Computed values

Sb₄S₃Se₃ in Pmc2₁, +1.2% uniaxial strain along [001] | HSE06@PBE (remark: doubtful: the step to a band edge, which was taken from another method's bands, may not hold here) | computed minimum direct band gap 1.412 eV [observed: Sb4S3Se3 (alloy, Pnma): band gap = 1.33 eV (nanostructure, optical absorption)]
ZnLi₄GeO₄ in C2/m | DFT-PBEsol | Zn-site bond length averaged over the 2 nearest neighbours 1.776 Å
HfTi7Si8 in Pm, +1% uniaxial strain along [010] | RPBE | DOS near EF (about ±0.4 eV) 0.403 states/eV per atom
BiRu2AsO6 in R3, +0.5% biaxial strain in the (0001) plane | MACE-MPA-0 (machine-learned potential) (remark: doubtful: it relaxed to a cell whose proportions differ from the given one's by over 8%) | ΔE vs. the undeformed cell 0.316 meV/atom | mean in-plane normal stress in the tension-positive convention 0.806 GPa
Mn₂SeTe in P6̄m2 | MACE-MPA-0 (machine-learned potential) | bulk modulus 45 GPa
KH₂PO₃Te in Cm | SevenNet-l3i5+D3(BJ) (machine-learned potential) | volume per atom 16.2 Å^3/atom
CeO in R3m, at 6 GPa | DFT-PBEsol (remark: not the ground state) | volume per atom 18.6 Å^3/atom
GaInSc₂O₆ in Cm | DFT-PBEsol | mass density 4.889 g cm⁻³ | mean NN distance 1.962 Å | a-axis length 13.00 Å | b lattice parameter 3.233 Å | cell length c 6.149 Å | conventional unit-cell parameter β 103.2 deg
Zn₃CdTe₄ in P3m1, +2.4% biaxial strain in the (0001) plane, other dimensions held | DFT-PBEsol | computed band gap 0.78 eV
ScInN₂ in P3m1, +2% uniaxial strain along [1-100] | GW (G0W0 from LDA) | computed minimum direct band gap 2.188 eV
h-BN in P6₃/mmc, at 3 GPa | r²SCAN+rVV10 | volume per atom 8.3 Å^3/atom [observed: BN (P63/mmc) at ambient pressure: volume = 9.04 Å³/atom (diffraction)]
anatase TiO₂, -0.5% uniaxial strain along [110] | DFT-PBE | ΔE vs. the undeformed cell 0.157 meV/atom | uniaxial tensile stress (negative in compression) -0.807 GPa